KCdF₂Br (No. 123)
functional: SCAN+rVV10
volume: 22 Å³ per atom

SrRuP (strontium ruthenium phosphide) (No. 129)
functional: GAM
volume: 24 Å³ per atom

InAl₃N₂As₂ (No. 156), 20 GPa
functional: vdW-DF3-opt1
volume: 15 Å³ per atom

LaIn3 (I4/mmm)
functional: DFT-LDA
volume: 26 Å³ per atom

MgO₂ (magnesium dioxide) (No. 71)
functional: DFT (PBEsol)
volume: 9 Å³ per atom

hexagonal diamond elemental silicon, (112̄0) in-plane biaxial strain of -2%
functional: HSE06 hybrid DFT
volume: 20 Å³ per atom
measured: unstrained Si (Fd-3m): volume = 20.02 Å³/atom (298 K, diffraction)

LuWN₃ (lutetium tungsten nitride) (No. 6)
functional: rev-vdW-DF2
volume: 15 Å³ per atom

Sn₂GeSi (No. 12)
functional: HSE06 hybrid DFT
volume: 28 Å³ per atom

Ga3AlAsSb3 (Cm)
functional: HSE06 hybrid DFT
volume: 27 Å³ per atom

BaTa₂O₆ (barium metatantalate) (No. 55)
functional: AM05
volume: 14 Å³ per atom

Ca₂Cu₂SbAs (No. 74)
functional: OFR2
volume: 21 Å³ per atom

Sc₂CS (No. 160)
functional: r2SCAN meta-GGA
volume: 15 Å³ per atom

Nb₄CN₃ (No. 25)
functional: mBEEF
volume: 11 Å³ per atom

Al₅N₃As₂ (No. 160)
functional: DFT (PBEsol)
volume: 14 Å³ per atom

γ-gallium monoselenide, -2% uniaxial deformation along [11̄00]
functional: r2SCAN+D3(BJ)
volume: 24 Å³ per atom
measured: unstrained GaSe (P63/mmc): volume = 24.13 Å³/atom (diffraction)

CoPtSi₂ (cobalt platinum silicide) (No. 26)
functional: r2SCAN meta-GGA
volume: 13 Å³ per atom